Computed values

PBE gives HfMoWTiO8 [#47] (-2% biaxial strain in the (100) plane) (remark: doubtful) a largest spin moment on one atom of 0.000 μB, an energy relative to the unstrained cell of 28.59 meV/atom and a spin polarisation near the Fermi level of 54.80 %.
PBE+U predicts that Tl4MnFe3O8 [#12] has a largest spin moment on one atom of 4.270 μB.
LAK gives an atomically thin sheet of NiClI a largest spin moment on one atom of 1.479 μB.
PBEsol gives Rb3MnF6 [#139] a largest spin moment on one atom of 3.585 μB.
HSE06 predicts that AgFeMn2O6 [R3] has a largest spin moment on one atom of 3.895 μB.
r2SCAN predicts that RbBe3CoF9 [#188] has a largest spin moment on one atom of 2.770 μB.
PBE+U gives cobalt gallate [#227] a largest spin moment on one atom of 2.710 μB.
PBE+U gives EuCo4Ni5In2 [#127] a largest spin moment on one atom of 6.710 μB.
As measured, NaFeO2 (β, Pna21) has an ordered moment of 4.2 μB (for Fe, 290 K). WC predicts that NaFeO2 [R-3m] (spins alternating (11-20) planes) has a largest spin moment on one atom of 1.035 μB.
r2SCAN predicts that CdMnS2 [#164] (remark: not the ground state) has a largest spin moment on one atom of 4.432 μB.
PBE+U gives K3MnNiO4 [#63] a largest spin moment on one atom of 3.790 μB.
PBE predicts that NbCr2As12 [#15] has a largest spin moment on one atom of 1.540 μB.
r2SCAN+rVV10 gives HgFeAl4Se8 [#216] a largest spin moment on one atom of 3.421 μB.
PBE predicts that PbMnSe2 [I41/amd] (on the lattice of CaMnSe2) has a largest spin moment on one atom of 4.177 μB.
r2SCAN predicts that TiIrBr6 [C2/c] has a largest spin moment on one atom of 0.843 μB.
PBE gives Ir3VO6 [#146] a largest spin moment on one atom of 1.869 μB.
r2SCAN gives HgMn5O8 [F-43m] a largest spin moment on one atom of 4.480 μB.
PBE predicts that RhNi2Zn2C2 [#55] has a largest spin moment on one atom of 0.000 μB.
r2SCAN gives CdCo2O3 [#11] a largest spin moment on one atom of 2.550 μB.
PBE gives Ba3TaTi2O9 [#123] (remark: doubtful) a largest spin moment on one atom of 0.241 μB.
HSE06 predicts that Ba4AlFeNb2O12 [#38] (+4.5% uniaxial strain along [010], other dimensions held) has a largest spin moment on one atom of 4.192 μB.
As measured, NaMnO2 (P-1) has an ordered moment of 2.92 μB (for Mn, neutron powder diffraction). LDA+U predicts that sodium manganese(III) oxide [#2] has a largest spin moment on one atom of 3.692 μB.
In experiments on Cr2O3 (R-3c), the ordered moment is 2.76 μB (corundum, for Cr). TPSS gives Cr2O3 [R-3c] a largest spin moment on one atom of 2.321 μB.
PBE+U predicts that Li4Mn3AlO8 [C2] has a largest spin moment on one atom of 3.850 μB.
r2SCAN predicts that Y3FeO6 [#36] has a largest spin moment on one atom of 3.950 μB.
PBE predicts that Mn6NiGe4 [#166] has a largest spin moment on one atom of 2.380 μB.
As measured, MnCr2S4 (Fd-3m) has an ordered moment of 4.7 μB (for Mn, at 4.2 K, by neutron diffraction). PW91 predicts that spinel manganese thiochromite [#227] (remark: not the ground state) has a largest spin moment on one atom of 4.340 μB.
r2SCAN gives MnCr2O5 [Cmcm] a largest spin moment on one atom of 3.340 μB.
r2SCAN+rVV10 predicts that SrEu3O4 [#221] has a largest spin moment on one atom of 6.644 μB.
PBE+U predicts that MnI2O7 [#63] has a largest spin moment on one atom of 3.150 μB.
HSE06@PBE gives Re2O4Cl5 [#1] (+0.75% biaxial strain in the (001) plane) a largest spin moment on one atom of 0.678 μB.
PBE gives Mn5Pd15B [#99] a largest spin moment on one atom of 4.120 μB.